Calculations on TiNH (space group F$\bar{4}$3m, no. 216) (in the unit cell of ZrNH) with DFT (PBEsol) yield a lowest zone-center optical phonon frequency (negative if imaginary) of -340.4 cm^-1. Calculations on Zn$_{7}$S$_{5}$Te$_{2}$ (space group R3m, no. 160) with DFT (r2SCAN) yield a lowest zone-center optical phonon frequency (negative if imaginary) of 29.35 cm^-1, a directionally averaged lattice thermal conductivity κ$_{L}$ at room temperature of 9.166 W m⁻¹ K⁻¹, a lattice thermal conductivity perpendicular to the c axis at room temperature of 10.41 W m⁻¹ K⁻¹ and a directionally averaged lattice thermal conductivity at room temperature without isotope scattering of 9.495 W m⁻¹ K⁻¹. Calculations on K$_{5}$H$_{4}$F (space group Immm, no. 71) with PET-MAD-S 1.6+D3(BJ) (machine-learned potential) yield a lowest zone-center optical phonon frequency (negative if imaginary) of 81.41 cm^-1. With DFT (r2SCAN), we obtain for magnesium hexafluorotitanate (space group R$\bar{3}$, no. 148) a lowest zone-center optical phonon frequency (negative if imaginary) of 79.37 cm^-1, a directionally averaged lattice thermal conductivity κ$_{L}$ at room temperature of 4.423 W m⁻¹ K⁻¹, a lattice thermal conductivity perpendicular to the c axis at room temperature of 4.030 W m⁻¹ K⁻¹, a κ$_{ph}$ ∥ c at room temperature of 5.208 W m⁻¹ K⁻¹ and a directionally averaged lattice thermal conductivity at room temperature without isotope scattering of 4.440 W m⁻¹ K⁻¹. With r2SCAN+rVV10, we obtain for tin monoxide (space group Pmn2$_{1}$, no. 31) (biaxial ε$_{∥}$ = +2%, (001) plane) a lowest zone-center optical phonon frequency (negative if imaginary) of 103.7 cm^-1. With DFT (PBEsol), we obtain for Ti5Cr (space group P-1) a lowest zone-center optical phonon frequency (negative if imaginary) of 91.23 cm^-1. Calculations on dicobalt boride (space group I4/mcm, no. 140) with DFT (r2SCAN) yield a lowest zone-center optical phonon frequency (negative if imaginary) of 151.2 cm^-1. With rVV10, we obtain for HfTeS$_{4}$ (space group C2/m, no. 12) a lowest zone-center optical phonon frequency (negative if imaginary) of 37.63 cm^-1. Calculations on Ba$_{2}$MgInZn$_{2}$Ga$_{4}$ (space group C222, no. 21) ((001) in-plane biaxial strain of -1.5%, no out-of-plane cell relaxation) with DFT (PBEsol) yield a lowest zone-center optical phonon frequency (negative if imaginary) of 54.22 cm^-1. With DFT (PBEsol), we obtain for TaNb$_{2}$WP$_{4}$ (space group Pmm2, no. 25) a lowest zone-center optical phonon frequency (negative if imaginary) of 81.26 cm^-1, an electron-phonon mass enhancement parameter λ of 0.317 and an electronic mean free path ℓ at room temperature of 6.144 nm. With DFT (r2SCAN), we obtain for Cr$_{2}$AlB (space group P6$_{3}$/mmc, no. 194) (+0.8% strain applied along the [11$\bar{2}$0] axis) a lowest zone-center optical phonon frequency (negative if imaginary) of 119.2 cm^-1. With MACE-MPA-0 (machine-learned potential), we obtain for IrGe (space group P2$_{1}$3, no. 198) a lowest zone-center optical phonon frequency (negative if imaginary) of 64.36 cm^-1. Calculations on HfTiAu (space group P4/nmm, no. 129) with hybrid DFT (HSE06) yield a lowest zone-center optical phonon frequency (negative if imaginary) of 63.43 cm^-1. Calculations on rock-salt BaO (space group Fm-3m) (-0.5% biaxial strain in the (110) plane) with DFT (r2SCAN) yield a lowest zone-center optical phonon frequency (negative if imaginary) of 103.2 cm^-1, a directionally averaged lattice thermal conductivity κ$_{L}$ at room temperature of 3.796 W m⁻¹ K⁻¹ and a directionally averaged lattice thermal conductivity at room temperature without isotope scattering of 3.802 W m⁻¹ K⁻¹. Experiment gives unstrained BaO (Fm-3m) a thermal conductivity of 2.3 W/(m K) (300 K). With rVV10, we obtain for WC-type molybdenum phosphide a lowest zone-center optical phonon frequency (negative if imaginary) of 381.9 cm^-1. With SOGGA, we obtain for RbYS$_{2}$ (space group P6$_{3}$/mmc, no. 194) a lowest zone-center optical phonon frequency (negative if imaginary) of 48.01 cm^-1.